magnesium orthovanadate (Mg3V2O8) (space group Cmce)
functional: DFT (r2SCAN)
r2SCAN electronic dielectric constant: 3.57

tetragonal barium molybdate
functional: DFT (r2SCAN)
r2SCAN electronic dielectric constant: 3.38

CuMgInTe3 (space group Cm)
functional: DFT (r2SCAN)
r2SCAN electronic dielectric constant: 8.46

2H-WS2 (space group P63/mmc)
functional: DFT (r2SCAN)
r2SCAN electronic dielectric constant: 10.65
experiment: WS2 (3R, R3m): electronic permittivity = 19 (in the basal plane, 298 K, derived from reflectance at 0.83 um)

ordered Mg0.5Hg0.5Te (space group R3m)
functional: DFT (r2SCAN)
r2SCAN electronic dielectric constant: 8.54

MgHg2Cd2Te5 (space group I-4m2)
functional: DFT (r2SCAN)
r2SCAN electronic dielectric constant: 8.93

silver tungstate (Ag2WO4) (space group P-1)
functional: DFT (r2SCAN)
r2SCAN electronic dielectric constant: 5.09

indium(III) chloride (InCl3) (space group Cmcm)
functional: DFT (r2SCAN)
r2SCAN electronic dielectric constant: 3.23

CuGa3As2Se2 (space group P-4m2)
functional: DFT (r2SCAN)
r2SCAN electronic dielectric constant: 11.43

Mg15SnTe8S8 (space group C2)
functional: DFT (r2SCAN)
r2SCAN electronic dielectric constant: 4.92

ordered BSe0.9375S0.0625 (space group Cm)
functional: DFT (r2SCAN)
r2SCAN electronic dielectric constant: 6.71

ordered In0.5Al0.5Sb (space group P-4m2)
functional: DFT (r2SCAN)
r2SCAN electronic dielectric constant: 11.99

CuInGeS4 (space group I-4)
functional: DFT (r2SCAN)
r2SCAN electronic dielectric constant: 6.73

CaLaGa3O7 (space group Cmm2)
functional: DFT (r2SCAN)
r2SCAN electronic dielectric constant: 3.46

As4S5 (space group P21/m)
functional: DFT (r2SCAN)
r2SCAN electronic dielectric constant: 5.79

Ba2BiNbO6 (space group R-3)
functional: DFT (r2SCAN)
r2SCAN electronic dielectric constant: 5.46

ordered Ga0.5Al0.5N (space group P3m1)
functional: DFT (r2SCAN)
r2SCAN electronic dielectric constant: 4.76
experiment: Ga0.5Al0.5N (alloy, P63mc): electronic permittivity = 4.4 (film, in the basal plane, infrared ellipsometry)

Cu2MgSiTe4 (space group I-4)
functional: DFT (r2SCAN)
r2SCAN electronic dielectric constant: 9.70

cubic Zn2Ti3O8
functional: DFT (r2SCAN)
r2SCAN electronic dielectric constant: 4.94

zinc-blende GeSi (space group F-43m)
functional: DFT (r2SCAN)
r2SCAN electronic dielectric constant: 12.87

CsPaO3 (space group Pm-3m)
functional: DFT (r2SCAN)
r2SCAN electronic dielectric constant: 4.59

BiAuO2 (space group C2/c)
functional: DFT (r2SCAN)
r2SCAN electronic dielectric constant: 6.44

ordered K0.5Na0.5S (space group P6_3/mmc)
functional: DFT (r2SCAN)
r2SCAN electronic dielectric constant: 3.19

BiZrO4 (space group P-1)
functional: DFT (r2SCAN)
r2SCAN electronic dielectric constant: 5.52